Calculated properties

We ran DFT (LDA) on In3AlP3As in Amm2, orthorhombic and found that its volume per atom is 24 Å³/atom.
When ordered Mg0.25Zn0.75O in P-4m2, tetragonal is calculated with DFT-HSE06, the calculated E_gap is 2.8 eV. In the lab, Mg0.25Zn0.75O (alloy, P63mc) shows a band gap of 3.83 eV (film, optical absorption).
We ran r²SCAN+SOC on Na4Li2PSb in Amm2, orthorhombic and found that its calculated lowest direct bandgap is 1.237 eV.
We ran DFT-r2SCAN on zinc-blende SiGe in F-43m (+0.75% uniaxial strain along [110]) and found that its volume per atom is 21 Å³/atom.
When indium monosulfide (InS) in Pnnm, orthorhombic (-2.4% biaxial strain in the (100) plane) is calculated with vdW-DF2, the volume per atom is 28 Å³/atom. In experiments on unstrained InS (Pnnm), the volume is 23.29 Å³/atom (diffraction).
We ran PET-MAD-S 1.6 (machine-learned potential) on YCuZnAl in R3m and found that its enthalpy of formation is -0.4 eV/atom.
When SrN2 in I4/mmm is calculated with DFT-PBEsol, the ρph(300 K) in the ab plane is 17.15 uOhm cm, the c-axis resistivity due to electron-phonon scattering at 300 K is 8.545 uOhm cm, the electron-phonon interaction constant lambda is 0.313 and the conduction-electron mean free path at 300 K is 9.394 nm.
We ran DFT-PBEsol on RbK2LuBr6 in R3, rhombohedral and found that its Hill shear modulus is 4.50 GPa, its Young's modulus E in the Hill approximation is 12.16 GPa, its C11 is 21.77 GPa, its C12 is 13.71 GPa, its C13 is 10.39 GPa and its C33 is 14.50 GPa.
We ran PET-MAD-S 1.6 (machine-learned potential) on Al6AsSb5 in Pmm2 and found that its Hill shear modulus is 28.96 GPa, its Young's modulus E in the Hill approximation is 73.50 GPa, its νH is 0.269, its Vickers hardness (empirical model) is 4.374 GPa, its isotropic aggregate VP is 4.712 km/s and its polycrystalline shear wave velocity is 2.650 km/s.
We ran HSE06+D3 on TeP2O6F2 in P-3, trigonal (+1% biaxial strain in the (0001) plane, other dimensions held) and found that its mean nearest-neighbor separation is 1.574 Å, its smallest first-neighbour distance of tellurium is 2.136 Å and its longest Te bond length in the first coordination shell is 2.136 Å.
When ordered Ga0.75Al0.25N in P3m1, trigonal is calculated with DFT-HSE06, the calculated E_gap is 3.6 eV. As measured, Ga0.75Al0.25N (alloy, amorphous) has an optical gap of 4.1 eV (film, from transmission cutoff near 300 nm, UV-visible transmission).
When Zr2CuPdAl2 in C2/m, monoclinic is calculated with DFT-r2SCAN, the enthalpy of formation is -0.6 eV/atom.